α-BeH2 (Ibam, #72) / PBE+D3 / lattice constant a: 3.956 Å / lattice constant b: 8.725 Å / lattice constant c: 7.484 Å [expt.: a = 4.16, b = 9.082, c = 7.707 Å (diffraction, on the paper's own axes)]
Sr (Fm-3m, #225) / MS2 / magnetic moment: 0.0 μB/atom
FeB-type HfSi (Pnma, #62) / BEEF-vdW / volume: 17 Å³/atom [expt.: volume = 16.97 Å³/atom (diffraction)]
NiCO3 (R-3c) / r²SCAN+D3 (remark: D3 may have made this false) / spin moment of Ni: 1.67 μB [expt.: ordered moment = 1.9 μB (for Ni, at 4.5 K, by neutron diffraction, on a powder)]
1T-TiSe2 (P-3m1) / r2SCAN meta-GGA / volume: 23 Å³/atom [expt.: volume = 21.80 Å³/atom (diffraction)]
rock-salt MgS (Fm-3m, #225) / DFT (PBEsol) / formation energy: -1.5 eV/atom [expt.: formation enthalpy = -1.8 eV/atom (298 K)]
matlockite-type BaClF (P4/nmm, #129) / r²SCAN+rVV10 / volume: 23 Å³/atom [expt.: volume = 23.25 Å³/atom (diffraction)]
TiOCl (Pmmn) / r2SCAN meta-GGA / volume: 18 Å³/atom [expt.: volume = 17.14 Å³/atom (diffraction)]
tungsten boride W5B21 (P6_3/m, #176) / r²SCAN+D4 / volume: 8 Å³/atom
body-centered tetragonal NbO2 (I4_1/a, #88) / r2SCAN meta-GGA / elastic constant C33: 392 GPa / elastic constant C44: 91.6 GPa / elastic constant C66: 55.8 GPa [expt.: C33 = 388 GPa (single crystal, 293 K), C44 = 94 GPa (295 K, ultrasonic velocities), C66 = 57 GPa (single crystal, 293 K)]
intermetallic YGa2 (P6/mmm, #191) / rev-vdW-DF2 / volume: 21 Å³/atom [expt.: volume = 21.10 Å³/atom (diffraction)]
Ti2SnC MAX phase / r2SCAN meta-GGA / elastic constant C33: 278 GPa / elastic constant C66: 96.0 GPa
blue vitriol (CuSO4·5H2O), on the r2SCAN+rVV10 structure / HSE06 hybrid DFT / computed band gap: 4.6 eV
orthorhombic CuGeO3 / r²SCAN0 / volume: 12 Å³/atom [expt.: volume = 11.95 Å³/atom (diffraction)]
cubic SrTiO3 / r2SCAN meta-GGA / bulk modulus: 190 GPa [expt.: bulk modulus = 176 GPa (tausonite, powder, isothermal, static compression)]
wurtzite CdS (P6_3mc, #186) / r²SCAN+rVV10 / highest phonon at Γ with LO-TO splitting: 299 cm⁻¹ [expt.: zone-centre LO phonon = 38 meV (approximate value)]
tetragonal BaC2 (I4/mmm, #139) / PET-OMat (a learned potential that was trained on PBE), at its own relaxed structure and not DFT's / volume: 23 Å³/atom
wakefieldite-(Nd) (NdVO4) / HSE06 hybrid DFT / formation energy: -3.1 eV/atom
Na2WO4 (Fd-3m) / PET-MAD (a learned potential that was trained on r²SCAN), at its own relaxed structure and not DFT's / volume: 13 Å³/atom [expt.: volume = 13.59 Å³/atom (298 K, diffraction)]
MoBr3 (Pmmn) / BLYP (remark: it relaxed far from the starting structure) / spin moment of Mo: 1.65 μB
Eu1 O4 P1 (P2_1/c, #14) / r²SCAN+D3 / bulk modulus: 122 GPa [expt.: bulk modulus = 127 GPa (polycrystal)]
hexagonal WC (P-6m2, #187) / r²SCAN+rVV10 / volume: 10 Å³/atom [expt.: volume = 10.38 Å³/atom (diffraction)]
alpha-Al2O3 (R-3c, #167) / PBE0 / Debye temperature: 1036 K [expt.: Debye temperature = 1030 K (corundum, from elastic constants, from room-temperature mean sound velocity)]
α-CsCl (Pm-3m, #221) / DFT (PBE) / TO phonon at Γ: 74.0 cm⁻¹ [expt.: zone-centre TO phonon = 100.9 cm⁻¹]
RbBa2P5O15 (Pc) / RPBE / formation energy: -2.3 eV/atom
diamond-cubic Ge (Fd-3m), on the r2SCAN structure / r²SCAN0 / computed least direct gap: 1.50 eV
indium vanadium oxide InVO4 (Cmcm, #63) / revTPSS / volume: 14 Å³/atom [expt.: volume = 13.53 Å³/atom (diffraction)]
palladium selenide PdSe (P4_2/mbc, #135) / DFT (PBE) / formation energy: -0.3 eV/atom
B2 CoAl (Pm-3m) / DFT-LDA / lattice constant a: 2.794 Å [expt.: a = 2.86 Å (CsCl type)]
Y-123 (Ba2YCu3O7) / LAK (remark: without LO-TO splitting) / highest zone-center phonon: 567 cm-1
gold iodide AuI (P4_2/ncm, #138) / r²SCAN+rVV10, corrected for spin-orbit coupling / formation energy: 0.0 eV/atom [expt.: formation enthalpy = 0 eV/atom (298 K)]
lead manganese oxide Pb2MnO4 (P-42_1c, #114) / revPBE+D3 / formation energy: -1.4 eV/atom